Simulation summary

DFT (PBEsol) run on CuAu-I GaAlAs2, +1.6% uniaxial deformation along [001] finished: bulk modulus = 69 GPa
DFT (PBEsol) run on Na4BrCl3 (space group No. 221) finished: bulk modulus = 25 GPa
DFT (PBEsol) run on L21 ScPd2Al finished: bulk modulus = 146 GPa
DFT (PBEsol) run on CsK3Cl4 (space group No. 221) finished: bulk modulus = 17 GPa
GFN1-xTB (tight binding) run on rock-salt PbSe (space group Fm-3m) finished: bulk modulus = 97 GPa [measured: bulk modulus 54.1 GPa]
DFT-LDA run on cubic Laves phase LaNi2 finished: bulk modulus = 130 GPa
DFT (PBEsol) run on cubic KZnF3 finished: bulk modulus = 81 GPa [measured: bulk modulus 79.97 GPa (perovskite, 295 K, adiabatic, ultrasonic pulse)]
PET-MAD-S 1.6 (machine-learned potential) run on AgCuSn (space group No. 160) finished: bulk modulus = 83 GPa
DFT (PBEsol) run on Heusler TiNi2Al finished: bulk modulus = 180 GPa
PET-OMAD-S (machine-learned potential) run on Al3N2P (space group No. 156) finished: bulk modulus = 135 GPa
PET-MAD-S 1.6 (machine-learned potential) run on Ta2VN3 (space group P-6m2) finished: bulk modulus = 298 GPa
DFT (PBEsol) run on antifluorite Na2S (space group No. 225) finished: bulk modulus = 30 GPa [measured: bulk modulus 49.4 GPa (antifluorite)]